B1 Pd2 (Pnnm, #58) by DFT-r2SCAN => V/N 12.7 Å³ per atom; vs experiment: volume = 12.47 Å³/atom (diffraction)
Ag23InS8Br8 (C2) by r2SCANh => V/N 22.4 Å³ per atom
Ag1 I1 O6 Ti1 (P312, #149) by DFT-r2SCAN => V/N 13.2 Å³ per atom
As3 Ge2 Pt4 Se3 (P21, #4) by DFT-r2SCAN => V/N 18.6 Å³ per atom
Mo6CdB6 (I-4m2) by DFT-r2SCAN => V/N 11.1 Å³ per atom
Sc6B8NF (P3m1) by DFT-PBEsol => V/N 10.6 Å³ per atom
Pt3 Si1 (I-4, #82) by DFT-r2SCAN => V/N 14.7 Å³ per atom
B2 K1 Na1 O10 Te2 (C2, #5) by DFT-r2SCAN => V/N 10.7 Å³ per atom
Sb4Se3S3 (Pmc21) by r2SCAN+rVV10 => V/N 25.9 Å³ per atom
C8 Cs1 P4 Se8 Ta16 (P3m1, #156) by DFT-r2SCAN => V/N 18.3 Å³ per atom
UReB4 (P-6m2) by DFT-r2SCAN => V/N 10.4 Å³ per atom
kyawthuite (bismuth antimonate) by DFT-HSE06 => V/N 13.2 Å³ per atom; vs experiment: volume = 12.86 Å³/atom (293 K, diffraction)
Y2CrB6 (Pbam) by DFT-r2SCAN => V/N 10.6 Å³ per atom
C1 N4 Zr2 (P21/c, #14) by DFT-r2SCAN => V/N 11.7 Å³ per atom
Cs2 Sr2 Te3 (R-3m, #166) by vdW-DF-cx => V/N 42.9 Å³ per atom
Ac1 O8 Tl1 W2 (I-4, #82) by DFT-r2SCAN => V/N 16.3 Å³ per atom
As4 O17 Sr7 (R-3m, #166) by DFT-r2SCAN => V/N 15.8 Å³ per atom
YNiSn (Pnma) by DFT-r2SCAN => V/N 20.2 Å³ per atom; vs experiment: volume = 20.23 Å³/atom (diffraction)
Ba4 O12 Sc3 Tc1 (P4/mmm, #123) by DFT-r2SCAN => V/N 14.0 Å³ per atom
La1 S6 Sb3 (P21/c, #14) by HSEsol => V/N 24.2 Å³ per atom
N5 Sc1 Y4 (C2/m, #12) by r2SCAN+rVV10 => V/N 13.9 Å³ per atom
AlB2-type niobium diboride by DFT-r2SCAN => V/N 9.2 Å³ per atom
Ag1 S2 Y1 (R-3m, #166) by DFT-r2SCAN => V/N 26.9 Å³ per atom
Os3 Si1 Ti2 (P63/mmc, #194) by DFT-r2SCAN => V/N 14.9 Å³ per atom
Mg5Zn21Ga2Se28 (Cm) by r2SCANh => V/N 23.5 Å³ per atom
Ca3 Mn8 O16 Sr1 (P21/m, #11) by r2SCAN+U => V/N 11.2 Å³ per atom
Mo12 O47 Te1 Zr6 (Cm, #8) by r2SCAN+rVV10 => V/N 16.0 Å³ per atom
O36 Te1 W11 (P4mm, #99) by DFT-HSE06 => V/N 13.7 Å³ per atom
K2 Li3 Mn1 O4 (I41/acd, #142) by r2SCAN+U => V/N 13.5 Å³ per atom
Sc5Ni3 (P63/mcm) by DFT-r2SCAN => V/N 17.9 Å³ per atom
Ba4 Co1 Nb3 O12 (R-3m, #166) by DFT-r2SCAN => V/N 13.8 Å³ per atom
Ga4 In1 Li1 Rh4 (P4/m, #83) by r2SCAN+rVV10 => V/N 14.5 Å³ per atom